Calculated properties

GeV4Se4S4 in #216 was studied in r²SCAN, where its ΘCW equals 363 K. CaIrIn4 in Pmma was studied in r²SCAN, where its Ir NQCC (absolute value) equals 23.9 MHz and its Ir NQR frequency ν_NQR (highest line) equals 12.3 MHz. AuBi2 in #164 was studied in r²SCAN+rVV10, where its Au-site Vzz equals 6.82 ×10²¹ V/m², its asymmetry parameter η of the Au EFG tensor equals 0.00, its Au NQCC (absolute value) equals 90.1 MHz and its Au NQR frequency ν_NQR (highest line) equals 45.1 MHz. BaRh2SnSb in #129 was studied in r²SCAN + SOC, where its MAE per unit volume equals 0.12 MJ/m³ and its magnetocrystalline anisotropy (MCA) equals 0.090 meV per magnetic atom. Within r²SCAN, recoil-free γ-ray resonance absorption by iridium-193 in Co2RhIr in #99 is found to have a ΔEQ(Ir) of 0.71 mm/s, an Ir-site Vzz of 4.58 ×10²¹ V/m² and an asymmetry parameter η of the Ir EFG tensor of 0.00. Within BEEF-vdW, MgCu2 in #227 is found to have a C33 of 117 GPa, a C44 of 42.0 GPa and a C66 of 42.0 GPa. As measured, it has a C44 of 42.3 GPa. CaAuGaAl in Cmc21 was studied in r²SCAN, where its Au NQCC (absolute value) equals 91.6 MHz and its Au NQR frequency ν_NQR (highest line) equals 51.5 MHz. Mn3Fe in #139 was studied in r²SCAN + SOC, where its Fe orbital moment for magnetization along the c axis equals 0.032 μ_B and its m_orb(Fe) for M ∥ a equals 0.047 μ_B. RbPbPS4 in #19 (T/K = 300) was studied in r²SCAN+rVV10, where its median vg (heat carriers) equals 1.4 km/s. Ca5Pd2Au2 in #64 was studied in r²SCAN, where its Au-site Vzz equals 1.85 ×10²¹ V/m² and its asymmetry parameter η of the Au EFG tensor equals 0.29. LiPuIr in #129 was studied in r²SCAN, where its Ir-site Vzz equals -25.2 ×10²¹ V/m², its asymmetry parameter η of the Ir EFG tensor equals 0.09, its Ir NQCC (absolute value) equals 498 MHz and its Ir NQR frequency ν_NQR (highest line) equals 249 MHz. MnGa2TeSe3 in #1 was studied in r²SCAN+rVV10, where its Mn rms displacement from equilibrium along a, ⟨u_a²⟩^(1/2), at 298 K equals 0.120 Å, its root mean square displacement (RMSD) of Mn along the crystallographic b axis at 298 K equals 0.115 Å, its rms displacement of Mn along c at 298 K equals 0.123 Å, its Ga rms displacement from equilibrium along a, ⟨u_a²⟩^(1/2), at 298 K equals 0.113 Å, its root mean square displacement (RMSD) of Ga along the crystallographic b axis at 298 K equals 0.113 Å and its rms displacement of Ga along c at 298 K equals 0.106 Å. Within r²SCAN with HSE06 band edges, the point defect Ru_Zr in zirconium(IV) oxide (ZrO2) in #29 is found to have a double acceptor level (2-/-) above Ev of 3.81 eV, a double acceptor level (2-/-) below Ec of 1.68 eV, a transition level (4-/2-) above Ev of 4.43 eV and a transition level (4-/2-) below Ec of 1.07 eV. Within r²SCAN+rVV10, cubic In2O3(100) covered by body-centered cubic Mo(100) is found to have an interface dipole Δ of -1.25 eV. Within r²SCAN + SOC, Hf3Mn2In3 in #189 is found to have a Hf orbital moment for magnetization along the c axis of -0.046 μ_B, a Mn orbital moment for magnetization along the c axis of -0.014 μ_B and a m_orb(Hf) for M ∥ a of -0.049 μ_B. silver orthomolybdate (Ag2MoO4) in #227 (geometry: r2SCAN) was studied in G0W0 from r²SCAN, plus r²SCAN's shift by spin-orbit coupling, where its computed band-gap energy equals 3.84 eV. Measurements on it find an optical gap of 3.38 eV (the highest of five samples, the lowest being 3.30 eV, at an unstated temperature, by diffuse reflectance, on a powder). CeAuIn in #189 was studied in r²SCAN, where its asymmetry parameter η of the In EFG tensor equals 0.03. yttrium titanium oxysulfide (Y2Ti2O5S2) in #139 was studied in r²SCAN, where its root-mean-square displacement of Y along one axis at 298 K equals 0.068 Å, its root-mean-square displacement of Ti along one axis at 298 K equals 0.063 Å, its root-mean-square displacement of O along one axis at 298 K equals 0.083 Å and its root-mean-square displacement of S along one axis at 298 K equals 0.074 Å. Within r²SCAN+rVV10 with HSE06 band edges, F-43m GaN(111)B on F-43m SiC(111)A, fit 4 (remark: not checked against measurements) is found to have a conduction band offset (GaN relative to SiC) of -0.55 eV. Experiment gives the interface of SiC with GaN a conduction band offset of 0.62 eV (in size, on 6H-SiC, type-II). SrIrSn in #12 was studied in r²SCAN, where its Ir-site Vzz equals 26.3 ×10²¹ V/m² and its asymmetry parameter η of the Ir EFG tensor equals 0.24. Within r²SCAN with HSE06 band edges, the point defect Si_Mg in wadsleyite (dimagnesium silicate) in #74 (8g position, fractional coordinates 0.25, 0.63, 0.25, growth environment where the defect forms most readily) (remark: further charges may be stable) is found to have a formation energy for EF in the middle of the band gap of 1.13 eV. LiBaUTe3 in #63 was studied in HSE06, where its computed minimum direct band gap equals 0.51 eV. cubic C(110) covered by spinel MgSc2S4(110) was studied in r²SCAN+rVV10, where its work of interfacial separation equals 0.75 J m⁻² and its interface dipole Δ equals -0.34 eV. Within r²SCAN, CoAuSe2 in #166 is found to have an Au-site Vzz of -40.4 ×10²¹ V/m² and an asymmetry parameter η of the Au EFG tensor of 0.00.